## TiW$_6$ (C2/m)
PBEsol results
formation energy: -0.07 eV per atom

## caesium calcium bromide (P6$_3$/mmc), neutral vacancy on the calcium sublattice, 30-atom supercell
PBEsol results
remark: doubtful: the cell's symmetry or starting geometry may have kept it from a lower structure
highest spin magnetic moment among all atomic sites: 0.190 μ_B

## ScGaN2 (P3m1), (11-20) surface, 5.1 Å film
SCAN results
computed E$_g$^dir: 1.832 eV

## YScIn$_2$N$_4$ (Pmm2)
PBEsol results
remark: doubtful
hole effective mass m$_h$* harmonically averaged over directions: 0.674 m₀

## SrCdZnAs2 (P3m1), (11-20) surface, 8.6 Å film
GLLB-SC results
computed E$_g$^dir: 1.552 eV

## BaSrTiO$_4$ (I4mm), neutral vacancy on the barium sublattice, 35-atom supercell
LDA+U results
net magnetic moment of the simulation cell (spin only): 1.998 μ_B
highest spin magnetic moment among all atomic sites: 0.176 μ_B

## tin(IV) sulfide(001) surface (Fd$\bar{3}$m), 5.3-Å-thick slab
PBE results
electron affinity: 4.77 eV
observed: SnS2 (2H polytype, hexagonal layered, P-3m1): electron affinity = 4.16 eV (single crystal, (001) face, 300 K, IPES and XPS secondary electron cut-off)

## rutile magnesium difluoride(001) surface (P4$_2$/mnm), 4.5-Å-thick slab
PW91 results
electron affinity: 1.90 eV

## wurtzite aluminium phosphide(10$\bar{1}$0) surface, 13.4-Å-thick slab
PBEsol results
electron affinity: 4.04 eV

## HfSi7C8 (Pm)
HSE06 results
computed largest gap near E$_F$: 2.617 eV
computed HOMO-LUMO gap: 2.617 eV

## Ag3LiCd2 (P-3m1)
PET-OMat-S (machine-learned potential) results
modulus of rigidity (Hill average): 12.77 GPa
Hill Young's modulus E$_H$: 35.89 GPa
ω$_{max}$(Γ) of the simulation cell: 272.4 cm⁻¹
ΔH$_{mix}$ relative to AgCd (Pm$\bar{3}$m) and AgLi (Pm$\bar{3}$m): -30.26 meV per atom
Poisson's ratio (Voigt–Reuss–Hill average): 0.405
longitudinal sound speed in the polycrystalline material: 3.112 km/s

## elemental silver, thin (111)-oriented layer, with a thickness of about 10 Å
PBE results
work function φ: 4.42 eV